Calculated properties

C1 Fe1 Ga1 V1 (P$\bar{3}$m1) by GGA-PBEsol => net magnetic moment 0.34 μB per atom
CaSn4Se5 (R-3m), +3.6% shear strain between [0001] and [11-20] by HSEsol => calculated band gap 0.18 eV
Au1 Eu1 P1 (I$\bar{4}$m2) by AM05+U+SOC => density of states within about 0.2 eV of the Fermi level 0.273 states/eV per atom, largest spin moment on one atom 6.720 μB, largest orbital moment on one atom, in size 0.044 μB
arsenic(II) sulfide (Cmc2$_{1}$) by PET-OMat-S (machine-learned potential) (remark: doubtful: it includes the strain energy of another functional's geometry) => formation energy 0.14 eV per atom [experiment: AsS (β, realgar): formation enthalpy -31 kJ/mol (298.15 K)]
Hg3 Mg1 Se2 Te2 (Cmm2) by HSE (remark: doubtful: it includes the strain energy of another functional's geometry) => formation energy -0.51 eV per atom
zircon-type LuVO4 (I41/amd) by DD-PBE0 => calculated band gap 4.94 eV [experiment: band gap 3.79 eV (normal-incidence reflectance maximum)]
Cr2Pd3Pt5 (Pm), spins ferromagnetic by AM05 (remark: doubtful: it includes the strain energy of another functional's geometry) => formation energy -0.08 eV per atom
Ag3TaS3Te (R3m) by MACE-MPA-0 (machine-learned potential) => volume 30.6 Å³ per atom
Hf1 Mg1 Te4 Tl2 (P4/nbm) by DFT-LDA => hole mass (harmonic mean over directions) 0.668 m_e
Ag2 O6 P1 V1 (C2/m) by vdW-DF-cx (remark: doubtful: it includes the strain energy of another functional's geometry) => formation energy -1.76 eV per atom
Mo3 Se8 Ta1 (P$\bar{6}$m2), +0.8% biaxial strain in the (0001) plane by r²SCAN+rVV10 => density of states within about 0.4 eV of the Fermi level 0.197 states/eV per atom
Ga2 Lu3 Ru1 Zn3 (P$\bar{6}$2m) by HSE (remark: doubtful) => elastic constant C33 100.1 GPa, Poisson's ratio (Hill average) 0.312, transverse speed of sound in a polycrystal 1.952 km/s, elastic Debye temperature 242.9 K
Ca2 Mn1 S3 (C2/m) by GGA-PBEsol => mean electron effective mass 0.61 electron masses
Ag2 Al6 Mo1 Ni1 (Amm2), -3% uniaxial strain along [100] by vdW-DF-cx => calculated band gap 0.00 eV
Al2 N3 Ti1 (Cmmm) by r²SCAN-L => volume 8.8 Å³ per atom
Co1 Ni2 Ru1 (Pm) by r²SCAN (remark: doubtful: it includes the strain energy of another functional's geometry) => energy relative to the Pmm2 order 3.363 meV/atom